Ir3Li [Imm2] by DFT (r2SCAN) → volume 13.6 Å³ per atom [expt.: volume 13.57 Å³/atom (diffraction)]
Au4NaZn4 [P4/mbm] by DFT (r2SCAN) → net magnetic moment 0.00 μB per atom
SrBeF4 [Pna21] by DFT (r2SCAN) → formation energy -3.92 eV per atom
BrGaSe [P3m1] by a calculation of effective masses (r2SCAN on HSE06+D3's structure, without spin-orbit coupling) → mean hole mass 2.16 mₑ, density-of-states mass of the electrons 0.20 mₑ, electron mass in the lightest direction 0.16 mₑ, electron mass in the heaviest direction 0.35 mₑ, electrons' distance to the next band at their edge 3.51 eV, density-of-states mass of the holes 3.77 mₑ
BiIrZr [F-43m] by r2SCAN+rVV10 → formation energy -0.78 eV per atom
CuLiS3Zr [Cmc2_1] by DFT (r2SCAN) → static dielectric constant 63.3
Ca2Cd2Sr [P4/mbm] by r2SCAN, for the best-conducting or the mean polarisation → energy of the lowest plasmon for the best-conducting or the mean polarisation 8.09 eV
KYI3 [P63] by r2SCAN+rVV10 → net magnetic moment 0.00 μB per atom
gamma-TiAl [P4/mmm] by phonons alone in PBEsol, at 300 K → mean free path of electrons at 300 K 5.3 nm
CuGe2La3(100) surface [Pnma] by DFT (r2SCAN) → surface energy 0.91 J/m²
AuCuH6Na2 [I4/mmm] by DFT (r2SCAN) → density 5.14 g/cm³, energy above competing phases 58 meV/atom, cohesive energy 2.45 eV/atom
BeSiTi [I4_1md] by DFT (r2SCAN) → net magnetic moment 0.00 μB per atom
C2ClLa2 [C2/m] by DFT (r2SCAN) → volume 21.1 Å³ per atom
LiZnAs [P4/nmm] by DFT (r2SCAN) → formation energy -0.55 eV per atom
ordered Hg0.5Zn0.5Te [I-42d] by r2SCAN+rVV10 → calculated least direct gap 0.59 eV
AgPtTe3 [R3m] by optB86b-vdW → density 8.53 g/cm³, energy above competing phases 75 meV/atom, states at Fermi level 0.40 per eV per atom
CaNi2Si [P63/mmc] by DFT (r2SCAN) → plasma energy in r2SCAN 5.60 eV, resistivity at 300 K of a square wire 8 nm wide in r2SCAN 15.0 μΩ cm, phonon-limited resistivity at 77 K by Ziman's formula in r2SCAN 1.57 μΩ cm, rise of the phonon-limited resistivity with temperature at 300 K 0.37 % per K, Drude lifetime of the electrons at 300 K in r2SCAN 13.3 fs, ratio of the highest to the lowest resistivity by direction in r2SCAN 5.92
Ni4Ta [I4/m] by DFT (r2SCAN) → Fermi velocity 1.78 10⁵ m/s
Cl4O3Ta2 [C2/m] by r2SCAN+D4 (remark: without LO-TO splitting) → highest zone-center phonon frequency 837 cm⁻¹
HgPdPt3S5 [C2] by r2SCAN+rVV10 → volume 19.4 Å³ per atom
Cu2Pt6Re [P-3m1] by DFT (PBEsol) → density 19.22 g/cm³, states at Fermi level 0.88 per eV per atom
Ba3NbSbAs2O [Pnma] by r2SCAN+rVV10 → formation energy -1.59 eV per atom
γ-SnF2 [P41212] by r2SCAN+rVV10 → net magnetic moment 0.00 μB per atom
double perovskite Ba2MoO6Zn by hybrid DFT (HSE06) → net magnetic moment 0.00 μB per atom